First-principles data

The (11-20) surface of YAgSe2 (P3m1) (8.3 Å film) was studied in DFT-LDA, where its calculated Eg^dir equals 1.683 eV.
the GaAlAsSb(11-20) surface (P3m1) (10.6-Å-thick slab) was studied in PBE+D3(BJ), where its ionization potential (IP) equals 4.74 eV.
An As-on-Se substitution in WTaS3Se (P3m1) (1 out of 4) was studied in DFT (PBE) (remark: doubtful: it includes the strain energy of another functional's geometry), where its ΔE_sub equals 1.60 eV.
Within SevenNet-0 (machine-learned potential), the (010) surface of CoNiAs2 (Pnnm) (12.5 Å film) is found to have a specific surface energy of 0.72 J/m².
Within DFT (PBE), the Sc2InN3(010) surface (Immm) (4.6-Å-thick slab) is found to have an ionization potential (IP) of 4.12 eV.
Within PET-OMAD-S (machine-learned potential), LiMg3 (Fm-3m) is found to have a volume per atom of 21.3 Å³/atom.
Within r2SCAN meta-GGA, SnGe (R-3m) (remark: doubtful: it includes the strain energy of another functional's geometry) is found to have a formation energy of 0.13 eV/atom.
Al2CTe (R3m) was studied in HSE06 hybrid DFT, where its calculated energy band gap equals 0.46 eV.
Within DFT (PBE), the ordered In0.5Ga0.5As(010) surface (Cm) (6.3-Å-thick slab) is found to have a specific surface energy of 0.52 J/m².
the B1 BaS(110) surface (6.7-Å-thick slab) was studied in DFT (PBEsol), where its ionization potential (IP) equals 3.50 eV. In experiments on BaS (cubic, Fm-3m), the ionisation energy is 4.9 eV (298 K, photoelectric threshold).
Within DFT-LDA, 1T-TiSe2 (P-3m1) is found to have a volume per atom of 20.1 Å³/atom. In the lab, it shows a volume of 21.80 Å³/atom (diffraction).
SnZrF6 (P2/c) was studied in PBE0@PBE, where its calculated energy band gap equals 6.01 eV.
A neutral N vacancy (site 3 of 8) in ordered In0.75Ga0.25N (Pm) (32 atoms per supercell, pure elements as reference) was studied in PET-OMat-S (machine-learned potential), where its ΔEf equals 1.82 eV.
MgNiTe4 (P21/c) was studied in PET-OMat-S (machine-learned potential), where its Voigt–Reuss–Hill shear modulus equals 22.17 GPa, its Young's modulus E in the Hill approximation equals 58.09 GPa, its Poisson's ratio (Hill) equals 0.310, its polycrystalline P-wave velocity equals 3.563 km/s, its shear sound speed (polycrystalline) equals 1.869 km/s and its Debye characteristic temperature from elastic data equals 210.4 K.
Within HSE06 hybrid DFT, a slab model of the (110) surface of YScN2 (film thickness ~10 Å, {100}-oriented with respect to the parent cubic axes) is found to have a calculated Eg^dir of 1.142 eV.
A N-on-O substitution (next to 1 Ta) in Ba2ScTaO6 (P4/mmm) (1 out of 24) was studied in DFT (PBEsol) (remark: doubtful: it includes the strain energy of another functional's geometry), where its ΔE_sub equals 5.19 eV.
Within PET-OMAD-S (machine-learned potential), Mo3GeSi5 (Cm) is found to have an incompressibility of 196 GPa.
The (100) surface of CsTlP2S6 (Imm2) (14.2 Å film) was studied in PET-OMat-S (machine-learned potential), where its specific surface energy equals 0.05 J/m².
B4P3N (P-43m) was studied in DFT (PBE), where its calculated density equals 3.053 g/cm³, its average nearest-neighbor distance equals 1.796 Å, its cell parameter a equals 4.339 Å, its mean separation ⟨d⟩ between nitrogen and its 4 closest neighbors equals 1.708 Å and its mean separation ⟨d⟩ between phosphorus and its 4 closest neighbors equals 1.942 Å.
Ti2Si3C5 (R3m) was studied in DFT (PBE), where its calculated maximum bandgap in the neighbourhood of the Fermi energy equals 1.205 eV and its calculated gap between the highest occupied and lowest unoccupied levels equals 1.205 eV.
Within PET-OMat-S (machine-learned potential), a Sn-on-Ga substitution in ordered In0.5Ga0.5Te (I4/mcm) (1 out of 8) is found to have a ΔE_sub of 0.57 eV.
Within HSE06 hybrid DFT, a Si-on-P substitution (next to 1 Al and 3 Ga) in GaAl2P3 (P3m1) (dopant: Si, 16.7%) (remark: doubtful) is found to have a total spin moment ms of the cell of 0.000 μB and a max. atomic spin moment ms of 0.000 μB.
Within DFT (PBEsol), a Ta-on-W substitution in Li2WO4 (Fd-3m) (1 out of 4) is found to have a total spin moment ms of the cell of 0.999 μB and a max. atomic spin moment ms of 0.143 μB.
Within MACE-MPA-0+D3(BJ) (machine-learned potential), neutral antisite Ga on the Y sublattice in YIn2GaN4 (Cm) (32 atoms per supercell, pure elements as reference) is found to have a ΔEf of 1.91 eV.
Within DFT (PBEsol), ordered Sc0.25Al0.75N (Pm-3m) is found to have an incompressibility of 242 GPa.
Within DFT (PBEsol), a neutral As vacancy (site 2 of 2) in Al4PAs2Sb (R3m) (32 atoms per supercell) is found to have an avg. 1NN radial relaxation around the defect (+ outward, − inward) of -0.403 Å and a displacement d_max of the most displaced host atom of 1.181 Å.
Within r2SCAN meta-GGA, BaSrHfTiO6 (P4/nmm) is found to have a formation energy of -3.51 eV/atom.
the InI(001) surface (Cmcm) (9.3-Å-thick slab) was studied in DFT (PBE), where its electron affinity equals 3.42 eV.
Within HSE06@PBE, a 2D sheet of ordered WS0.5Se1.5 (P21/m) (2L) is found to have an electron affinity of 3.62 eV.
Within DFT (PBE), the (010) surface of Ti2Nb3CN4 (Immm) (6.5 Å film) (remark: doubtful: it includes the strain energy of another functional's geometry) is found to have a specific surface energy of 1.34 J/m².
Within PW91, HgAlInSe4 (C2) is found to have a calculated energy band gap of 1.00 eV.
the K2MgCl4(100) surface (I4/mmm) (4.9-Å-thick slab) was studied in DFT (PBEsol), where its electron affinity equals 1.75 eV.